* lead nickelate (PbNiO3) [R3c]: r2SCAN meta-GGA atomic volume 11.7 A^3/atom
* chalcopyrite lithium indium telluride [I-42d], nonmagnetic calculation: r²SCAN+rVV10 atomic volume 32.7 A^3/atom
* Sn2Sr4Se9 [Pbam]: r²SCAN+rVV10 atomic volume 27.7 A^3/atom; vs measured: volume = 27.64 Å³/atom (293 K, diffraction)
* Ni5Co5Fe2 [P4/mmm]: r2SCAN meta-GGA atomic volume 10.8 A^3/atom
* tantalum mononitride (TaN) [Fm-3m], nonmagnetic calculation: r2SCAN meta-GGA atomic volume 10.7 A^3/atom; vs measured: TaN (P6/mmm): volume = 11.31 Å³/atom (diffraction)
* Mo12SnZn11O48 [C2]: r²SCANh atomic volume 10.9 A^3/atom
* CuHfGe [Pnma]: DFT (PBEsol) atomic volume 15.4 A^3/atom
* GaSr3P3 [Cmce]: r²SCAN+rVV10 atomic volume 26.4 A^3/atom; vs measured: volume = 26.57 Å³/atom (200 K, diffraction)
* Nb4Zr3Ba2O18 [P21/c]: r2SCAN meta-GGA atomic volume 13.8 A^3/atom
* Ru2BaO6 [P-31m]: r2SCAN meta-GGA atomic volume 14.9 A^3/atom
* Cd2BaO3 [Pmmn]: HSE06 hybrid DFT atomic volume 16.0 A^3/atom
* Zn2HgMgSe4 [I-42m]: r²SCAN+rVV10 atomic volume 24.8 A^3/atom
* ZrHf3O [R3]: r2SCAN meta-GGA atomic volume 18.4 A^3/atom
* stannite ZnAg2SiSe4: r²SCAN+rVV10 atomic volume 23.8 A^3/atom
* Al3Sr3N5 [P-1]: HSE06 hybrid DFT atomic volume 14.6 A^3/atom
* ZrK2Te3 [P21/c]: r2SCAN meta-GGA atomic volume 37.1 A^3/atom
* mackinawite (ferrous sulfide): r²SCAN+rVV10 atomic volume 18.4 A^3/atom; vs measured: volume = 16.98 Å³/atom (diffraction)
* ZrIr2Si2 [I4/mmm]: r2SCAN meta-GGA atomic volume 15.5 A^3/atom
* NiTi4Si4 [Pnma]: r2SCAN meta-GGA atomic volume 14.3 A^3/atom
* BiGeTe3 [R-3]: r2SCAN meta-GGA atomic volume 35.6 A^3/atom
* Zr2Fe2Ge2C [C2/m]: r2SCAN meta-GGA atomic volume 14.7 A^3/atom
* SnHgK2Te4 [I-42m]: r²SCAN+rVV10 atomic volume 33.8 A^3/atom
* CdAsP [Pna21]: r2SCAN meta-GGA atomic volume 25.5 A^3/atom
* NiNb2Se5 [Cmcm]: r²SCAN+rVV10 atomic volume 22.1 A^3/atom